Al2CuAgTe4 in I-4, tetragonal, neutral copper vacancy, Cu-rich / r2SCAN+rVV10 / E_form 0.3 eV
AlInCu2Se4 in I-4, tetragonal, (121) facet / r2SCAN+rVV10 (remark: may be polar) / E_surf 0.7 J m⁻²
PtK6Sb2 in R-3m, rhombohedral / r2SCAN+rVV10 / ρ 3.52 g/cc / E_compound − E_competing phases 45 meV atom⁻¹ / cohesive energy 2.38 eV/atom
CaC2-type BaO2 / r2SCAN+rVV10 / ρ 5.74 g/cc / E_compound − E_competing phases -218 meV atom⁻¹ / cohesive energy 4.81 eV/atom [lab value: density 5.43 g/cm³ (tetragonal)]
ZnSrGe2 in Cmcm, orthorhombic, (111) facet / r2SCAN / work function φ 3.5 eV
NiSc2Si3 in Amm2, orthorhombic / r2SCAN / magnetic moment per atom 0.0 Bohr magnetons per atom
ordered Mg0.8Hg0.2 in I4/m, tetragonal, (121) facet / r2SCAN / work function φ 3.8 eV
InCuCe in P-62m, hexagonal / r2SCAN (remark: the magnetic order is undecided) / magnetic moment per atom 0.4 Bohr magnetons per atom
ScTlS2 in R-3m, rhombohedral / HSE06 / V/N 23 Å³ per atom
FeMn2Sr8N8 in C2/m, monoclinic / r2SCAN (remark: the magnetic order is undecided) / maximum local magnetic moment 2.49 μB / Js 0.00 T / magnitude of the spin polarization at the Fermi level 100 % / energy of the lowest non-ferromagnetic order relative to the ferromagnetic state -5 meV per magnetic atom
Ag8Hf4AsO32P7 in P1, triclinic / r2SCANh / magnetic moment per atom 0.0 Bohr magnetons per atom
IrNiCa in Imma, orthorhombic / r2SCAN / magnetic moment per atom 0.1 Bohr magnetons per atom
ordered MgSe0.2S0.8 in R-3m, rhombohedral, ion: Sb3+ / r2SCAN with spin-orbit coupling, ΔSCF scaled to measurement / A-band excitation energy of Sb(III) 2.93 eV / photon energy of Sb³⁺ luminescence 2.26 eV
Pt5MgSb in P4/mmm, tetragonal, neutral platinum vacancy / r2SCAN / change in net magnetic moment per vacancy 0.00 μB
Cu2ZnSnTe3Se in Cm / r2SCAN+rVV10 / ρ 5.99 g/cc / E_compound − E_competing phases 42 meV atom⁻¹ / cohesive energy 3.24 eV/atom / DOS at the Fermi level 0.02 per eV per atom
half-Heusler MgLiSb in F-43m, cubic / r2SCAN / bulk modulus B 40 GPa
Sc3GeSe2 in Immm, orthorhombic, (105) facet / r2SCAN+rVV10 / work function φ 3.3 eV
211 MAX phase AlZr2C, compare: mixture / LDA / LDA equilibrium volume 16.66 Å³ per atom / formation energy in the local density approximation -0.703 eV/atom
Cs8CuAu8I16Br7 in P1 / r2SCAN+rVV10 / ρ 5.74 g/cc / E_compound − E_competing phases 45 meV atom⁻¹ / cohesive energy 2.71 eV/atom
SnHf5Sr24O36 in P-3, trigonal / r2SCAN0 / magnetic moment per atom 0.0 Bohr magnetons per atom
CoCaOS in P63mc, hexagonal / r2SCAN+rVV10 / maximum local magnetic moment 2.14 μB / Js 0.00 T / energy of the lowest non-ferromagnetic order relative to the ferromagnetic state -42 meV per magnetic atom [lab value: ordered moment 2.72 μB (for Co, 8 K, neutron powder diffraction)]
ThP2S6 in P42/m / r2SCAN / V/N 27 Å³ per atom
Mo2O8P in P212121, orthorhombic / r2SCAN+U (remark: the magnetic order is undecided) / maximum local magnetic moment 0.50 μB / Js 0.08 T / magnitude of the spin polarization at the Fermi level 100 % / energy of the lowest non-ferromagnetic order relative to the ferromagnetic state 1 meV per magnetic atom
tetragonal InTlSe2 in I4/mcm, tetragonal / py-sc-fermi, on r2SCAN+rVV10's energies with HSE06's band edges / log₁₀ of the number of donor atoms incorporated in the lattice per cubic centimeter 18.9 / log₁₀(ne/cm⁻³) at 300 K 16.8 / distance of the Fermi level below the conduction band edge (Ec − EF) at 300 K 0.12 eV
Pd5BaAs2 in Immm, orthorhombic, (100) facet / RPBE / work function φ 3.7 eV
AgGa3N20O56 in P1, triclinic, (100) facet / r2SCAN+rVV10 (remark: perhaps lowered by a distortion) / E_surf 0.2 J m⁻²
RhNiAs in P4/nmm, tetragonal / r2SCAN / rigidity modulus 72 GPa / Young modulus 193 GPa
ScHf6N in C2/c, dilute Bi solute / r2SCAN / solution energy of Bi relative to its pure element -0.21 eV / solution energy of Bi referenced to its chemical potential at saturation 1.65 eV / relaxation volume of the Bi solute -1.0 Å³
LaMg4Al2 in Cmmm, (041) surface / r2SCAN / E_surf 0.9 J m⁻²
Fe2Mn3Ge3 in P63/mcm, hexagonal, (0001) facet, slab: large / r2SCAN / energy of hydrogen adsorption with the regularized-restored SCAN (r²SCAN) functional -0.49 eV
Ag7SeS3 in Cm / r2SCAN / magnetic moment per atom 0.0 Bohr magnetons per atom
GaInCu2Te4 in I-4, tetragonal / TASK / theoretical TASK lowest direct band gap minus fundamental band gap 0.00 eV